First-principles data

When CHf2Sb (space group P63/mmc) is calculated with HSE06, the N(E) within ~0.2 eV of EF is 0.380 states/eV per atom.
We ran r²SCAN+D3(BJ) on O12Sr4TaTi3 (space group Im-3m) and found that its N(E) within ~0.4 eV of EF is 0.169 states/eV per atom.
We ran HSE06 on Br incorporated on the I sublattice (BrI) (next to 1 Bi, 4 I, 4 O and 4 Y) in a sheet of BiI2O2Y (1 in 8) (remark: doubtful: it includes the strain energy of another functional's geometry) and found that its substitution energy is -0.6 eV.
When Pd6Ag2Cu3 (space group R-3m) is calculated with PET-OMat-S (machine-learned potential), the E_form is -0.1 eV atom⁻¹.
We ran r2SCAN on Pb incorporated on the Ga sublattice (PbGa) (site 1 of 4) in BGa4InP6 (space group P1) (1 in 8) and found that its substitution energy is 2.1 eV.
We ran HSE12s on the (100) face of MgNiSn2 (space group Cmmm) (6.9 Å film) and found that its calculated band gap is 0.0 eV.
When a neutral Rb monovacancy (VRb) (13-fold site) in CoO2Rb5Te (space group P4/mmm) (36-atom cell) is calculated with r2SCAN, the displacement d_max of the most displaced host atom is 0.433 angstrom.
When a neutral Ni monovacancy (VNi) in AuInNi4 (space group F-43m) (24-atom cell, from the pure elements) is calculated with r2SCAN (remark: doubtful), the defect formation energy is 0.4 eV.
We ran PBEsol on a (111)-oriented film of In2NTi6 (about 10 Å thick (on the ordered crystal's own axes), with Fe for the outermost In) and found that its N(E) within ~0.2 eV of EF is 1.196 states/eV per atom, its DOS spin polarization near EF is 2.48 % and its largest local magnetic moment (spin contribution) is 0.331 Bohr magnetons.
Experimentally, TaTe4 (P4/mcc) has a band gap of 0 eV (metallic, no gap). When TaTe4 (space group P4/mcc) is calculated with HLE17, the calculated band gap is 0.0 eV.
We ran r2SCAN on the (101) surface of Nb4GaSb2 (space group I4/mcm) (11.2 Å film) and found that its N(E) within ~0.2 eV of EF is 0.614 states/eV per atom.
When the (110) face of Nb5Ru (space group P4/mmm) (4.5 Å film) is calculated with HSE06, the work function φ is 4.4 eV.